formula & space group & system & experimental value & method & result \\
\hline
WCr$_3$O$_{12}$ & No. 6 & - & - & rev-vdW-DF2 & V/N 12 Å³ per atom \\
LaFeO$_3$ & No. 167 & - & LaFeO3 (Pnma): ordered moment 3.77 μB (powder, for Fe, time-of-flight neutron diffraction) & GGA-PBEsol & D(E) averaged from about 0.2 eV below to about 0.2 eV above E$_F$ 0.543 states/eV per atom; spin polarization near the Fermi level -63.31 %; largest on-site spin moment 2.595 μ_B \\
ordered Sn$_{0.5}$Ge$_{0.5}$S$_{1.75}$Se$_{0.25}$ & No. 156 & 2 GPa & - & PBE+D3(BJ) & V/N 20 Å³ per atom \\
PdAl$_2$Ge$_2$ & No. 164 & - & - & GGA-PBE & D(E) averaged from about 0.2 eV below to about 0.2 eV above E$_F$ 0.325 states/eV per atom \\